Crystal	Space group	Case	Method	Remark	Result	observed
HfTi2O (hafnium titanium oxide)	Cmmm	-	BEEF-vdW	-	heat of formation -1.42 eV/atom	-
MoWNb2S4Se4	Pmm2	-	r2SCAN+D3(BJ)	-	volumetric mass density 6.309 g/cm³; mean nearest-neighbor separation 2.495 Å; a-axis lattice constant 3.318 Å; b lattice parameter 12.56 Å; cell length c 5.747 Å; average distance between Mo and its 6 nearest neighbours 2.530 Å	-
NbAuLi intermetallic	Cmme	at 9 GPa	PBEsol+DMFT	-	largest screened d-shell local moment in the paramagnetic phase 0.102 Bohr magnetons; largest instantaneous d-shell magnetic moment 1.747 Bohr magnetons; m*/m_band 1.084	-
zincblende BeTe	-	-	HLE16	-	calculated direct band gap 4.054 eV	smallest direct gap = 4.1 eV (zinc blende, 300 K, optical reflection)
Y2AgSi	Amm2	-	MS-PBEl	-	calculated bandgap energy 0.00 eV	-
FeGaGe (iron gallium germanide)	F-43m	-	PBEsol+SOC	-	calculated bandgap energy 0.00 eV	-
RbBa2TaO5 (rubidium barium tantalum oxide)	Immm	(010)-plane biaxial strain: -0.8%	r2SCAN	-	cell volume per atom 17.6 A^3/atom	-
ellisite (Tl3AsS3)	-	-	LDA	-	cell volume per atom 24.2 A^3/atom	volume = 26.41 Å³/atom (diffraction)
PdNiAgSn intermetallic	I-4m2	keeping the PdNiCuSn lattice	revTPSS	-	net spin moment 0.00 μ_B/atom	-
K2HgGeSe4	I-42m	-	PET-OMAD-S (machine-learned potential)	without LO-TO splitting	maximum zone-center phonon frequency (no LO-TO splitting) 261 cm^-1	-
GeGa4STe6	P-3m1	-	r2SCAN+rVV10	-	density of states within about 0.4 eV of the Fermi energy 0.346 states/eV per atom	-
In3N2P	P3m1	-	SevenNet-0 (machine-learned potential)	-	lowest zone-center optical phonon frequency (negative if imaginary) 17.42 cm^-1	-
Na2MnSnS4	I-4	+3% biaxial strain in the (001) plane, other dimensions held	r2SCAN	-	maximum zone-centre vibrational frequency of the computational cell 346.4 cm^-1; largest single-site spin moment (m_max) 4.378 Bohr magnetons; strain-induced change in total energy 11.43 meV atom⁻¹; mean in-plane stress σ∥ (positive = tensile) 2.230 GPa	-
Mg2AgInSe4	I-42m	at 1 GPa	PBEsol	-	cell volume per atom 26.2 A^3/atom	-
LaBiRuAlO6	R3	at 6 GPa	PBEsol	-	lowest zone-center optical phonon frequency (negative if imaginary) 114.7 cm^-1	-
LiBeP (lithium beryllium phosphide)	P4/nmm	[001] axis strained uniaxially by +1.5%	PBEsol	-	cell volume per atom 12.9 A^3/atom	unstrained LiBeP (P4/nmm): volume = 13.15 Å³/atom (diffraction)